Simulation summary

WMoRh6 [P-6m2] / WC / density of states N(E) averaged over approximately EF ± 0.2 eV: 0.810 states/eV per atom
WVSi4 [Cmmm] / PBEsol / density of states N(E) averaged over approximately EF ± 0.2 eV: 0.327 states/eV per atom
ZrVO4 [P-3m1] / LDA (VWN) / density of states N(E) averaged over approximately EF ± 0.2 eV: 0.462 states/eV per atom / electron spin polarization in an energy window around EF: 99.95 % / largest single-site spin moment (m_max): 0.998 μ_B
moncheite (PtTe2) / PBE / density of states N(E) averaged over approximately EF ± 0.2 eV: 0.420 states/eV per atom / Fermi velocity averaged over the Fermi surface: 5.394 10⁵ m/s / unscreened plasma energy averaged over polarisation directions: 4.163 eV / basal-plane Drude plasma energy ħω_p: 4.251 eV / bare c-axis plasma frequency ωp,c: 3.980 eV / mean ρ0 × λ over crystal directions: 18.75 10⁻¹⁶ Ω m² [lab value: plasma energy 3.43 eV (in the basal plane, 10 K, Drude-Lorentz fit to infrared conductivity), plasma energy 3.43 eV (in the basal plane, at 10 K, from infrared reflectivity, on a single crystal)]
Cr3Ir [Pm-3n], +1.6% uniaxial strain along [110] / PBEsol / density of states N(E) averaged over approximately EF ± 0.2 eV: 1.494 states/eV per atom / strain energy Es: 2.617 meV atom⁻¹ / uniaxial normal stress (compression negative): 4.335 GPa
zinc blende GaBi [F-43m] / PBE+D3(BJ) / density of states N(E) averaged over approximately EF ± 0.2 eV: 0.096 states/eV per atom
GaAlNAs [Pmm2], +0.75% isotropic strain within the (001) plane / PBE / density of states N(E) averaged over approximately EF ± 0.2 eV: 0.150 states/eV per atom / Fermi velocity averaged over the Fermi surface: 4.407 10⁵ m/s / strain energy Es: 0.557 meV atom⁻¹ / mean in-plane stress (negative in compression): 0.863 GPa
PbCdTe2 [R-3m] / WC (remark: doubtful) / density of states N(E) averaged over approximately EF ± 0.2 eV: 0.107 states/eV per atom
BaAg2Ga [R-3m] / LDA / density of states N(E) averaged over approximately EF ± 0.2 eV: 0.538 states/eV per atom
BaHfGe2Cl [Cc], uniaxial strain ε = +1.2% along [100] / PBEsol / density of states N(E) averaged over approximately EF ± 0.2 eV: 0.386 states/eV per atom / strain energy Es: 0.435 meV atom⁻¹ / uniaxial normal stress (compression negative): 0.623 GPa
In2AlAsSb2 [F222], -1.5% isotropic strain within the (001) plane / PBEsol / density of states N(E) averaged over approximately EF ± 0.2 eV: 0.406 states/eV per atom / mean in-plane stress (negative in compression): -1.830 GPa
TiSi [Cmmm], +4.5% biaxial strain in the (010) plane, other dimensions held / RPBE / density of states N(E) averaged over approximately EF ± 0.2 eV: 0.606 states/eV per atom / strain energy Es: 51.50 meV atom⁻¹ / mean in-plane stress (negative in compression): 11.40 GPa
hcp Lu, uniaxial strain ε = -2.25% along [0001] / PBE / density of states N(E) averaged over approximately EF ± 0.2 eV: 1.640 states/eV per atom / Fermi velocity averaged over the Fermi surface: 3.140 10⁵ m/s / uniaxial normal stress (compression negative): -2.059 GPa
Cs2NaCoF6 [Fm-3m], -1.5% uniaxial strain along [111], other dimensions held / PBEsol (remark: doubtful: the average over energy may be far from the value at the Fermi level itself, and can even change the other way) / density of states N(E) averaged over approximately EF ± 0.2 eV: 0.747 states/eV per atom
ZrV3N4 [Cmmm] / PBEsol (remark: not the ground state) / density of states N(E) averaged over approximately EF ± 0.2 eV: 0.709 states/eV per atom / electron spin polarization in an energy window around EF: 28.34 % / largest single-site spin moment (m_max): 0.690 μ_B
Nb4CP3 [Pmmm], at 20 GPa / WC / density of states N(E) averaged over approximately EF ± 0.2 eV: 0.512 states/eV per atom